{"compound": "trigonal Cd3Mn3S2Se4", "space_group": "P-3m1", "method": "TM", "remark": "not the ground state", "electronic DOS in a window of about ±0.4 eV centered on the Fermi energy [states/eV per atom]": 0.262, "spin polarization ratio near the Fermi energy [%]": 14.03, "highest spin moment of any atom [μB]": 4.230}
{"compound": "HgNO2", "space_group": "P21/c", "method": "r²SCAN+D3(BJ)", "d_min(O–first shell) [Å]": 1.227, "first-shell O bond distance (max.) [Å]": 1.269}
{"compound": "monoclinic Sc2CuAgSe4", "space_group": "Cm", "system": "at 3 gigapascals", "method": "MS-B86bl", "atomic volume [Å3/atom]": 21.4}
{"compound": "trigonal Al4N3As", "space_group": "P3m1", "system": "at 3 gigapascals", "method": "HSE06", "electronic DOS in a window of about ±0.2 eV centered on the Fermi energy [states/eV per atom]": 0.092}
{"compound": "trigonal MgZn5Se6", "space_group": "P3m1", "method": "DD-r²SCANH", "calculated minimum direct band gap [eV]": 3.023}
{"compound": "CuAu-type copper indium disulfide", "system": "biaxial ε_∥ = +3%, (100) plane", "measured": "unstrained CuInS2 (chalcopyrite, I-42d): band gap 1.55 eV (single crystal, optical absorption)", "method": "HSE06", "calculated band gap [eV]": 1.00}
{"compound": "cubic Zn6TiO8", "space_group": "Fm-3m", "system": "uniaxial strain ε = -1.5% along [111]", "method": "GGA-PBEsol", "atomic volume [Å3/atom]": 10.2}
{"compound": "monoclinic cobalt(II) pyrophosphate", "space_group": "C2/m", "method": "HSE06", "magnetization M [μB/atom]": 0.55}
{"compound": "tetragonal PdNiGe", "space_group": "P4/nmm", "system": "uniaxial strain ε = +1.5% along [110]", "method": "GGA-PBEsol", "remark": "without LO-TO splitting", "highest-frequency Γ mode without LO–TO splitting [cm-1]": 300}
{"compound": "trigonal TaWMo2S8", "space_group": "P3m1", "system": "in the TaWV2S8 lattice", "method": "r²SCAN+D3(BJ)", "remark": "without LO-TO splitting", "highest-frequency Γ mode without LO–TO splitting [cm-1]": 465}
{"compound": "triclinic CuAgGa2Se2Te2", "space_group": "P1", "method": "GGA-PBEsol", "calculated band gap [eV]": 0.17}
{"compound": "rhombohedral Pb2ZnSnSe4", "space_group": "R-3m", "system": "in the Pb2CdSnSe4 lattice", "method": "HSE06", "calculated band gap [eV]": 0.45}
{"compound": "tetragonal MgLu3Y2", "space_group": "P4/mmm", "system": "in the MgLa3Y2 lattice", "method": "HSE06", "electronic DOS in a window of about ±0.2 eV centered on the Fermi energy [states/eV per atom]": 1.057}
{"compound": "MgMo2O4", "space_group": "Fd-3m", "method": "LDA", "electronic DOS in a window of about ±0.4 eV centered on the Fermi energy [states/eV per atom]": 0.484}
{"compound": "Al4PAs2Sb", "space_group": "I-4", "method": "GFN1-xTB (tight binding)", "atomic volume [Å3/atom]": 22.3}
{"compound": "cubic CdLaYAl", "space_group": "F-43m", "system": "in the MgLaYAl lattice", "method": "GGA-PBEsol", "calculated band gap [eV]": 0.00}
{"compound": "tetragonal CeSnO4", "space_group": "P4/nmm", "system": "2:2 superlattice", "method": "LDA", "hole eff. mass (directional harmonic avg.) [m_e]": 1.285}
{"compound": "Cs4CuBr3", "space_group": "Cmmm", "method": "BLYP+SOC", "atomic volume [Å3/atom]": 54.8}
{"compound": "tetragonal GdIr2Ga2", "space_group": "I4/mmm", "method": "GGA-PBEsol", "atomic volume [Å3/atom]": 17.6}
{"compound": "triclinic AgCuIn2SeSTe2", "space_group": "P1", "method": "MACE-MPA-0 (machine-learned potential)", "ΔE_f [eV/atom]": -0.36}
{"compound": "Ba2CuS3", "space_group": "Immm", "method": "HSE12", "frequency of the lowest Γ-point optical mode (negative values denote imaginary frequencies) [cm-1]": 63.14}
{"compound": "tetragonal CaIrGa3", "space_group": "I4mm", "method": "GGA-PBEsol", "frequency of the lowest Γ-point optical mode (negative values denote imaginary frequencies) [cm-1]": 78.17, "300 K lattice-scattering resistivity in the basal plane [μΩ-cm]": 24.31, "phonon-induced electrical resistivity in the c direction at 300 K [μΩ-cm]": 33.39, "electron-phonon coupling strength λ": 0.757, "average distance an electron travels between collisions at 300 K [nm]": 4.730}
{"compound": "WRh2", "space_group": "Immm", "method": "PET-OMat-S (machine-learned potential)", "atomic volume [Å3/atom]": 14.7}
{"compound": "trigonal Zr2SnS5Se", "space_group": "P3m1", "system": "at 2 gigapascals", "method": "rVV10", "atomic volume [Å3/atom]": 22.6}
{"compound": "monoclinic La2Co2RhNi", "space_group": "C2/m", "method": "MACE-MPA-0 (machine-learned potential)", "bulk elastic modulus [GPa]": 103}
{"compound": "hexagonal FrAlTe2", "space_group": "P63/mmc", "method": "r²SCAN", "atomic volume [Å3/atom]": 34.6}
{"compound": "orthorhombic ordered FrCdBr0.5Cl2.5", "space_group": "Amm2", "method": "r²SCAN", "ΔE_f [eV/atom]": -1.74}
{"compound": "cubic Sc6Zn2CO", "space_group": "Fm-3m", "method": "GGA-PBEsol", "ΔE_f [eV/atom]": -0.99}
{"compound": "trigonal W2CrSe4Te2", "space_group": "P3m1", "method": "vdW-DF3-opt2", "remark": "not the ground state; doubtful", "calculated band gap [eV]": 0.66}
{"compound": "Ti4CoIrAl4", "space_group": "P-1", "method": "LDA", "magnetization M [μB/atom]": 0.00}
{"compound": "cubic MgScIrPb", "space_group": "F-43m", "method": "MACE-MPA-0 (machine-learned potential)", "frequency of the lowest Γ-point optical mode (negative values denote imaginary frequencies) [cm-1]": 58.39}
{"compound": "Ru2CuAl6", "space_group": "P-3m1", "method": "PET-OMAD-S (machine-learned potential)", "frequency of the lowest Γ-point optical mode (negative values denote imaginary frequencies) [cm-1]": 63.25}